crystal, space group, system, experiment, theory, remark, conduction band minimum below the vacuum level [eV]
ZrSiN2O, Cc, "(010) surface, 5.7-Å-thick slab", -, DFT-HSE06, -, 3.34
α-germanium(II) selenide, -, "two-dimensional structure, number of layers: 4", GeSe (Pnma): electron affinity = 4.27 eV (ionisation energy less the band gap), rev-vdW-DF2, -, 3.92
ordered In0.6Ga0.2Al0.2P, R3m, "(11-20) surface, 6.1-Å-thick slab", -, HSE03, -, 4.58
WS2, P63/mmc, "sheet, 1 layer", "WS2 (R3m): electron affinity = 3.62 eV (film, 1 layer, inverse photoemission with UPS)", DFT-PBEsol, -, 3.81
yttrium(III) nitride, -, "film, in (001) orientation,, approximately 15 Å thick, with Sc on the outermost Y sites", -, DFT-PBEsol, -, 4.28
GeSb2Se2Te2, -, two-dimensional structure, -, optB88-vdW, doubtful, 5.69
ordered AlSe0.5S0.5, R3m, "two-dimensional structure, number of layers: 3", -, PBE+D3(BJ), doubtful, 4.06
NaAlAsI, Fmmm, "(110) surface, 8.8-Å-thick slab", -, HSE06@PBE, -, 3.47
ordered In0.5Ga0.5Se, P-3m1, "two-dimensional structure, 1L nanosheet", -, r2SCAN+rVV10, doubtful, 4.31
rhombohedral diindium trioxide, -, "(0001) surface, 9.7-Å-thick slab", In2O3 (Ia-3): electron affinity = 4.5 eV, HSE06@PBE, -, 4.83
YScInN3, I4mm, "(110) surface, 4.7-Å-thick slab", -, DFT-PBE, -, 2.91
cubic gallium monophosphide, -, "(110) surface, 5.8-Å-thick slab", "electron affinity = 3.74 eV ((110) face, photoemission ionisation energy less the band gap)", PBE0@PBE, -, 4.51
ordered Hf0.5Zr0.5C, R-3m, "(10-10) surface, 3.8-Å-thick slab", -, DFT-PBEsol, -, 3.25
vacancy-ordered double perovskite cesium chlorostannate, -, "(111) surface, 12.4-Å-thick slab", -, DFT (LDA), -, 4.43
GaAl2PAs2, P3m1, "(11-20) surface, 7.9 Å film", -, PBE0@PBE, -, 3.67
In2GaN3, Cmc2_1, "(100) surface, 5.2-Å-thick slab", -, DFT-PBE, -, 4.67